SnBaP2O8 in P-3m1 / PET-OMat-S (machine-learned potential) / volume 15.3 Å³/atom [expt.: SnBaP2O8 (C2/m): volume = 14.13 Å³/atom (293 K, diffraction)]
NiPtGeSi in P4mm / PET-OMat-S (machine-learned potential) / formation energy -0.33 eV/atom
cesium chloride (CsCl) in Pm-3m, -4.5% equibiaxial strain in (110) / PBE / energy relative to the unstrained cell 16.17 meV/atom / mean in-plane stress, positive in tension -1.676 GPa
gallium aluminum nitride Ga5AlN6 in Cm, ε_biax = +2.4% in the (001) plane, all other strains zero / PBE / electron effective mass 0.16 m_e
hafnium titanium vanadium nitride Hf2TiVN4 in P2/m / PBE / shortest distance from Hf to its first shell of neighbours 2.218 Å / longest distance from Hf to its first shell of neighbours 2.228 Å
iridium platinum nickel silicide IrPtNi2Si4 in Pm, +1.2% equibiaxial strain in (100) / PBEsol / density of states within about 0.2 eV of the Fermi level 0.306 states/eV per atom / energy relative to the unstrained cell 4.066 meV/atom / mean in-plane stress, positive in tension 4.022 GPa
In4Se3S in P-6m2 / rev-vdW-DF2 / energy relative to the P3m1 order 0.064 meV/atom
silica (SiO2) in C2221 / r²SCAN / calculated band gap 6.32 eV [expt.: SiO2 (phase not stated): band gap = 9.1 eV (298 K)]
HfSeTe, sheet, +2.4% biaxial strain in its plane / r²SCAN (remark: doubtful) / ionization potential 5.33 eV
CaCl2-type vanadium dioxide / PBE / volume 10.0 Å³/atom [expt.: VO2 (P21/c): volume = 9.84 Å³/atom (diffraction)]
intermetallic TaNbMo3Mn in R3m / PBE / magnetic moment 0.31 μB/atom
tin molybdenum sulfide SnMoS4, 2D form, biaxially strained in plane by +2% / RPBE / density of states within about 0.2 eV of the Fermi level 0.415 states/eV per atom
InGaAsSb in Pmm2 / PET-OMat-S (machine-learned potential) / volume 29.9 Å³/atom
Al2AsSb in R3m, under +3% shear between [1-100] and [0001] / PET-OMat-S+D3(BJ) (machine-learned potential) / energy relative to the unstrained cell 1.985 meV/atom / shear stress 0.818 GPa
yttrium scandium indium nitride YSc4In2N7 in Cm / MACE-MPA-0+D3(BJ) (machine-learned potential) / formation energy -1.41 eV/atom
β-Si3N4 in P63/m, +2.25% biaxial strain in the (0001) plane / GFN1-xTB (tight binding) / electron effective mass 1.23 m_e [expt.: Si3N4 (amorphous): electron mass = 0.5 m_e (film, approximate value)]